Simulation summary

- hexagonal InPdLu in P$\bar{6}$2m, -1% biaxial strain in the (0001) plane: r2SCAN (remark: doubtful) energy relative to the unstrained cell 2.112 meV/atom
- rock-salt LiCl in Fm-3m, at 3 GPa: r2SCAN lattice constant a 4.973 Å, density 2.289 g/cm³, mean distance to the nearest neighbour 2.487 Å, shortest distance from Li to its first shell of neighbours 2.487 Å, longest distance from Li to its first shell of neighbours 2.487 Å, change in volume -6.784 % [observed: LiCl (rock salt, Fm-3m) at ambient pressure: density 2.074 g/cm³ (300 K, X-ray density); LiCl (rock-salt (B1), Fm-3m) at ambient pressure: a = 5.13 Å (298 K)]
- epsilon-HFeO2 in Pmn21: HSE03 largest spin moment on one atom 4.050 μB [observed: HFeO2 (goethite, Pnma): ordered moment 3.8 μB (for Fe)]
- tetragonal KCsNO$_{8}$I in I$\bar{4}$m2, +2.4% uniaxial strain along [110], other dimensions held: PBE energy relative to the unstrained cell 0.318 meV/atom, uniaxial stress, positive in tension 0.449 GPa
- SiO2 in P6422, +3% biaxial strain in the (0001) plane: non-SCC DFTB (tight binding) (remark: without LO-TO splitting) highest zone-center phonon frequency 1182 cm⁻¹ [observed: unstrained SiO2 (P42/mnm): highest zone-centre phonon 966.2 cm⁻¹ (Raman)]
- damiaoite (In$_{2}$Pt), at 1 GPa: PBEsol volume 21 Å³ per atom [observed: In2Pt (Fm-3m) at ambient pressure: volume 21.37 Å³/atom (diffraction)]
- trigonal VMoS$_{4}$ in P$\bar{3}$m1: optB86b-vdW net magnetic moment 0.1 μB per atom
- GeSb$_{2}$Se$_{4}$, two-dimensional structure: r2SCAN (remark: doubtful) ionization potential 4.9 eV
- orthorhombic Ge$_{2}$CO$_{6}$ in C222, on the lattice of Si2CO6: HSE06@PBE computed smallest direct gap 6.162 eV
- tetragonal PtBe$_{12}$ in I4/mmm, +2.25% uniaxial strain along [001]: CHGNet 0.3.0 (machine-learned potential) lowest optical phonon at the zone centre (negative if imaginary) 56.70 cm⁻¹
- orthorhombic SnPt$_{2}$Si in Pmn2$_{1}$, -2% biaxial strain in the (001) plane: PBEsol (remark: doubtful) energy relative to the unstrained cell 10.49 meV/atom
- orthorhombic CrScH$_{2}$ in Pmmm, -1% uniaxial strain along [001]: PBEsol longest distance from H to its first shell of neighbours 1.977 Å, mean transverse strain 0.317 %
- w-BN in P63mc, +2% biaxial strain in the (11-20) plane: PBEsol+D3(BJ) (remark: without LO-TO splitting) highest zone-center phonon frequency 1098 cm⁻¹ [observed: unstrained BN (hexagonal, AA' stacking, P63/mmc): highest zone-centre phonon 1367 cm⁻¹ (infrared spectroscopy)]
- Al2Sc5N7 in I-4m2: PW91 volume 13 Å³ per atom
- tetragonal CoPt$_{2}$Fe$_{9}$ in P4/mmm: PBE density 10.47 g/cm³, mean distance to the nearest neighbour 2.518 Å, lattice constant a 4.074 Å, lattice constant c 9.094 Å, mean distance from the Co site to its 12 nearest neighbours 2.607 Å
- AgIn2N in P4/mmm: LDA (remark: doubtful) mean Fermi velocity 3.903 10⁵ m/s